DFT results

[HSE06 hybrid DFT] Ti3Si5C8 (space group P3m1), biaxially strained by -2% in the (11-20) plane: calculated smallest direct gap = 1.549 eV, energy relative to the unstrained cell = 12.64 meV/atom, mean in-plane stress, positive in tension = -8.872 GPa
[DFT (PBEsol)] double perovskite NaLa2TaO6, biaxially strained by +0.8% in the (100) plane: calculated smallest direct gap = 4.097 eV
[r2SCAN50] K2SiAsP (space group Ima2), -0.8% uniaxial strain parallel to [001]: calculated smallest direct gap = 4.560 eV
[r2SCANh] SrCaO2 (space group R-3m), +1% biaxial strain in the (0001) plane: calculated smallest direct gap = 4.958 eV
[B3LYP] magnesium gold fluoride (MgAu2F12) (space group P-4m2), at p = 1.5 GPa: calculated smallest direct gap = 3.500 eV
[HSE03] C6H6GaIO2 (space group P-1): calculated smallest direct gap = 4.081 eV
[r2SCAN meta-GGA] C7H7BrN2S (space group P-1): calculated smallest direct gap = 3.553 eV
[HSE06 hybrid DFT] C5H12Cl2N2Pd (space group P2_12_12_1), at p = 3 GPa: calculated smallest direct gap = 3.793 eV
[DFT (PBEsol)] Ba4SiBr4 (space group C2/m), lattice parameters set to Ba4SiCl4 values (remark: doubtful: the gap is so narrow that the bands may be crossed or inverted): calculated smallest direct gap = 0.079 eV
[RS-DDH] WZ InP, +2.25% shear, axes [0001] and [1-100]: calculated smallest direct gap = 1.182 eV [measured: InP (P63mc): band gap = 1.42 eV (nanostructure, 300 K, photoluminescence)]
[TASK] NaAgBaFeV2O8 (space group P3m1), -1% biaxial strain in the (0001) plane (remark: doubtful: a missing or small moment may come from starting with too little spin, or none): calculated smallest direct gap = 1.582 eV
[DFT (PBEsol)] MgY2O4 (space group Cmce): calculated smallest direct gap = 4.025 eV